WPt$_{2}$Pd$_{2}$ (C2/m); r²SCAN; calculated E$_{gap}$ 0.00 eV
Ca$_{4}$Pt$_{4}$ZnCd (Pmmm), superlattice with 1/1 periodicity; TM; calculated E$_{gap}$ 0.00 eV
PdAuIn$_{3}$ (P2/m), superlattice with 1/1 periodicity; r²SCAN; calculated E$_{gap}$ 0.00 eV
Cu$_{2}$Zn$_{2}$Ge (P-3m1); r²SCAN; calculated E$_{gap}$ 0.00 eV
zirconium monotelluride (P-6m2); WC; calculated E$_{gap}$ 0.00 eV
magnesium silicide (Fm-3m); HSE; calculated E$_{gap}$ 0.59 eV [experiment: band gap = 0.78 eV (antifluorite, indirect, extrapolated to 0 K, electrical measurements)]
tetragonal YNbO4 (I41/a); MN12-SX; calculated E$_{gap}$ 5.79 eV [experiment: YNbO4 (C2/c): optical gap = 4.4 eV (luminescence excitation spectrum)]
TiCrMn (I4mm); HSE; calculated E$_{gap}$ 0.00 eV
HfZrW$_{2}$Si$_{2}$ (Fmm2); HSE; calculated E$_{gap}$ 0.00 eV
Sn2Pb2TeSSe2 (Cm), 1 + 1 superlattice; HLE17; calculated E$_{gap}$ 1.12 eV
LiYbAg$_{2}$SbP (P3m1), superlattice with 1/1 periodicity; HSE; calculated E$_{gap}$ 0.00 eV
Ga$_{2}$AlInSe$_{2}$S$_{2}$ (P3m1), superlattice with 1/1 periodicity; HSE06+D3; calculated E$_{gap}$ 2.14 eV
WFePt2 (P4/mmm); HSE; calculated E$_{gap}$ 0.00 eV
LaAuO$_{3}$ (Ama2); HSE; calculated E$_{gap}$ 3.40 eV
magnesium zirconate (R3c); r²SCAN50; calculated E$_{gap}$ 9.99 eV
Ta3FeNi (Cmmm), 1 + 1 superlattice; HSE; calculated E$_{gap}$ 0.00 eV
AgInS2 (R-3m); WC; calculated E$_{gap}$ 0.00 eV [experiment: AgInS2 (chalcopyrite, I-42d): band gap = 1.87 eV (direct)]
PdRu (P-6m2), superlattice with 3/3 periodicity; LAK; calculated E$_{gap}$ 0.00 eV
KAu$_{2}$As (I-42d); r²SCAN; calculated E$_{gap}$ 0.83 eV
SnPbTe2 (P4/mmm), 1 + 1 superlattice; HSE; calculated E$_{gap}$ 0.32 eV
tantalum diarsenide (C2/m); GGA-PBEsol; calculated E$_{gap}$ 0.00 eV
ScTiCuAl$_{3}$ (P-6m2), superlattice with 2/2 periodicity; revTPSS; calculated E$_{gap}$ 0.00 eV
Cs2SnGeCl2Br4 (Cm), 2 + 2 superlattice; PBEsol+D3(BJ) (remark: doubtful: the result may owe much to the strain of another method's geometry); calculated E$_{gap}$ 0.62 eV
Ta$_{2}$W (P4/mmm); HSE; calculated E$_{gap}$ 0.00 eV
Ti$_{2}$MoCo (P4/mmm); r²SCAN; calculated E$_{gap}$ 0.00 eV
ZnGaPO (Pmc2$_{1}$); LDA; calculated E$_{gap}$ 0.00 eV
SrRhO (P4$_{2}$/mmc); PBEsol+DMFT; calculated E$_{gap}$ 0.00 eV
BaLiCuO$_{2}$ (Imma), superlattice with 1/1 periodicity; HSE; calculated E$_{gap}$ 3.49 eV
Hf$_{2}$Ta$_{2}$WRu (P4/mmm), superlattice with 1/1 periodicity; AM05; calculated E$_{gap}$ 0.00 eV
CaMgPN$_{3}$ (Cm), superlattice with 2/2 periodicity; RS-DDH (remark: doubtful: differences from other cells or methods may come from unequal k-meshes, smearings or other settings); calculated E$_{gap}$ 4.77 eV
Ta4V2FeRu (P4/mmm), 2 + 2 superlattice; GGA-PBEsol; calculated E$_{gap}$ 0.00 eV
HfGe (Pnma); vdW-DF3-opt1; calculated E$_{gap}$ 0.00 eV [experiment: band gap = 0 eV (metallic, no gap)]